DFT results

- GaAl₂PAs₂ in P3m1: GFN1-xTB (tight binding) atomic volume 22.2 Å³ per atom
- TaVN₂ in P-6: PW91 atomic volume 10.5 Å³ per atom
- TiTa₂Co₉ in P4/mmm, under 7.5 GPa pressure: LAK atomic volume 11.7 Å³ per atom
- pyrite-type PtP2 in Pa-3, +1.5% biaxial strain in the (001) plane: PET-OMat-S (machine-learned potential) atomic volume 16.2 Å³ per atom [experiment: unstrained PtP2 (Pa-3): volume = 15.40 Å³/atom (diffraction)]
- AuSn₈Sb in C222, under 8 GPa pressure: LAK atomic volume 25.9 Å³ per atom
- LiLa2RuO6 in P21/c, -2.25% biaxial strain in the (010) plane: DFT-PBE atomic volume 12.5 Å³ per atom [experiment: unstrained LiLa2RuO6 (P21/c): volume = 12.20 Å³/atom (diffraction)]
- TiMoIr₃Co₃ in P-4m2, (001) biaxial strain, ε = +1%: PET-MAD-S 1.6 (machine-learned potential) atomic volume 13.1 Å³ per atom
- GaAl₅As₆ in Pmm2, (001) biaxial strain, ε = -1.5%: PET-OMat-S+D3(BJ) (machine-learned potential) atomic volume 22.5 Å³ per atom
- TiTa in Cmmm: EAM (force field) atomic volume 17.9 Å³ per atom
- Pb₂TiSnO₆ in P4/mmm, under 12 GPa pressure: DFT-PBEsol atomic volume 12.1 Å³ per atom
- La₂Ni₈InGa in P-6m2: MACE-MPA-0 (machine-learned potential) atomic volume 15.6 Å³ per atom
- Li₂MnN₂ in P-3m1: SevenNet-l3i5 (machine-learned potential) atomic volume 8.5 Å³ per atom
- In₆PSb₅ in P-4m2: DFT-PBE atomic volume 34.7 Å³ per atom
- B2NP in P3m1: GFN1-xTB (tight binding) (remark: doubtful: it relaxed to a cell whose proportions differ from the given one's by over 8%) atomic volume 10.6 Å³ per atom
- CsAuSe in Cmcm: TPSS atomic volume 39.1 Å³ per atom [experiment: volume = 35.34 Å³/atom (diffraction)]
- GeSi5N8 in Pm: DFT-PBE atomic volume 11.0 Å³ per atom
- zinc-blende MgO: DFT-PBE atomic volume 12.2 Å³ per atom [experiment: MgO (Fm-3m): volume = 9.44 Å³/atom (diffraction)]
- ordered Sn₀.₂₅Si₀.₇₅O₂ in R3m: PET-OMat-S (machine-learned potential) atomic volume 19.8 Å³ per atom
- CsCl-type CoSi in Pm-3m: DFT-PBE atomic volume 10.9 Å³ per atom
- PbGePAs in R3m: PBE+D3(BJ) atomic volume 28.8 Å³ per atom
- ordered Ge₀.₅Si₀.₅O₂ in I4₁md, uniaxial [001] strain of +1.5%: rigid-ion Morse (force field) atomic volume 8.9 Å³ per atom
- CdSiCS in P3m1, uniaxial [0001] strain of -0.5%: DFT-PBE atomic volume 15.9 Å³ per atom
- In₄GeTe₇ in P-3m1: DFT (LDA) atomic volume 28.9 Å³ per atom
- MgZn₂O₃ in P3m1, under 16 GPa pressure: PET-MAD-S 1.6 (machine-learned potential) atomic volume 10.7 Å³ per atom